Crystal & Space group & System & expt. & Method & Remark & Result \\
\hline
HfZrO4 & I41md & - & - & PBEsol & - & D_calc 8.441 g/cm³; average nearest-neighbor distance 2.059 angstrom; lattice parameter a 7.134 angstrom; unit-cell edge length c 10.32 angstrom \\
InGa2AlO6 & Cm & - & - & SevenNet-l3i5 (machine-learned potential) & - & lowest ω_opt(Γ) (< 0 if imaginary) 69.70 cm⁻¹ \\
CuS & P4_2/mmc & 20 GPa & - & PBE & - & Fermi-surface average of v_F 6.751 10⁵ m/s \\
Ru2Ni & P-3m1 & - & - & r2SCAN & - & ΔH_f 0.17 eV per atom \\
YTiO3 & Pm-3m & - & YTiO3 (Pnma): volume 11.55 Å³/atom (293 K, diffraction) & PBE & - & volume per atom 11.7 Å3/atom \\
Ba2ZrSnO6 & P4/mmm & ε_biax = -0.5% in the (001) plane & unstrained BaZr0.5Sn0.5O3 (alloy, Pm-3m): band gap 4.2 eV (UV-vis diffuse reflectance at room temperature) & HSE06@PBE & - & theoretical VBM–CBM gap 4.01 eV \\
Ba2RuNbO6 & P4/mmm & - & - & PBEsol & - & volume per atom 13.1 Å3/atom \\
Na3Cr4Co5O16 & P1 & - & - & PBE+U & - & maximum spin magnetic moment on a single atom 2.970 μB \\
ordered Cd0.2Zn0.8S & P3m1 & - & Cd0.2Zn0.8S (alloy, F-43m): band gap 3.25 eV (film, 190 nm, optical absorption) & HSE06@PBE & - & theoretical VBM–CBM gap 2.48 eV \\
Zr3Si3N8 & R3 & - & - & LDA & doubtful: it includes the strain energy of another functional's geometry & ΔH_f -1.45 eV per atom \\
HfWO5 & I4mm & - & - & PBEsol & - & volume per atom 19.2 Å3/atom \\
A15 Cr3Ge & - & +2% equibiaxial strain in (001), other strain components zero & - & PBE & - & average nearest-neighbor distance 2.382 angstrom; minimum distance from Cr to its nearest neighbors 2.292 angstrom; maximum first-shell Cr–neighbour separation r_max 2.856 angstrom \\
MnCr2O4 & I4_1md & ε_biax = +1.5% in the (100) plane & - & PBEsol & - & maximum spin magnetic moment on a single atom 4.218 μB; strain energy 3.468 meV per atom; average of the two in-plane principal stresses (tension taken as positive) 3.841 GPa \\
ordered Ta0.25Nb0.75S2 & P3m1 & constrained to the TaNb3Se8 lattice & - & PBE+rVV10L & - & theoretical VBM–CBM gap 0.00 eV \\
Ni3Fe & Pmmn & - & - & r2SCAN & doubtful: it includes the strain energy of another functional's geometry & ΔH_f -0.09 eV per atom \\
Sr2HfSnO6 & I4/m & - & - & PBE & doubtful: it includes the strain energy of another functional's geometry & ΔH_f -2.76 eV per atom \\
rock-salt LaS & Fm-3m & -1% biaxial strain in the (001) plane & - & PBE & - & lowest ω_opt(Γ) (< 0 if imaginary) 249.9 cm⁻¹ \\
Mg3HgZn2O6 & P3m1 & - & - & MACE-MPA-0 (machine-learned potential) & - & volume per atom 13.1 Å3/atom \\
MoS2 & - & two-dimensional structure, uniaxial ε = +0.75% along the shortest lattice translation & - & REBO (force field) & - & lowest ω_opt(Γ) (< 0 if imaginary) 282.2 cm⁻¹ \\
Na2HfMoO6 & R3 & - & - & PBE & doubtful & CBM effective mass 0.63 mₑ \\
SnS2 & - & two-dimensional structure & - & WC & - & electron affinity χ 5.24 eV \\
Ga4Sb3Bi & Cm & Cm-ordered, unlike-pair fraction 46% & - & PBEsol & - & ΔH_f -0.08 eV per atom \\
CaPbO3 & Pm-3m & - & - & r2SCAN & - & theoretical VBM–CBM gap 0.00 eV \\
ordered Si0.5Sn0.5 & P6_3/mmc & - & - & PBE & - & density of electronic states g(E) within roughly 0.2 eV on either side of the Fermi level 0.549 states/eV per atom; Fermi-surface average of v_F 9.763 10⁵ m/s; structural energy difference relative to the R3m form 227.2 meV per atom \\
Ba2BiNbO6 & Amm2 & - & - & r2SCAN & - & lattice parameter a 8.287 angstrom; lattice constant b 6.340 angstrom; unit-cell edge length c 6.442 angstrom; D_calc 6.599 g/cm³; average nearest-neighbor distance 2.146 angstrom \\
ScNiAs & F-43m & - & - & HSE06 & - & theoretical VBM–CBM gap 0.72 eV \\
Ba2ZrTiO6 & Amm2 & - & - & PBEsol & - & theoretical minimum vertical band gap 2.260 eV \\
Pb2ScTaO6 & P4/mmm & constrained to the Ba2ScTaO6 lattice & - & LDA & - & lowest ω_opt(Γ) (< 0 if imaginary) -150.6 cm⁻¹; average high-frequency dielectric constant 7.129 \\
Cd3SO6 & P2_1/m & - & - & rev-vdW-DF2 & - & ΔH_f -1.30 eV per atom \\
GeSc2Se2Te2 & Imm2 & - & - & LDA & - & lattice parameter a 5.536 angstrom; lattice constant b 5.631 angstrom; unit-cell edge length c 11.02 angstrom; D_calc 5.564 g/cm³; average nearest-neighbor distance 2.669 angstrom; minimum distance from Te to its nearest neighbors 2.773 angstrom \\
orthorhombic PtSi & - & - & volume 14.95 Å³/atom (diffraction) & PBE & - & volume per atom 15.5 Å3/atom \\
Zn2SnGeO6 & R3 & -4.5% equibiaxial strain in (0001), other strain components zero & - & SevenNet-l3i5 (machine-learned potential) & - & strain energy 70.64 meV per atom; average of the two in-plane principal stresses (tension taken as positive) -25.55 GPa \\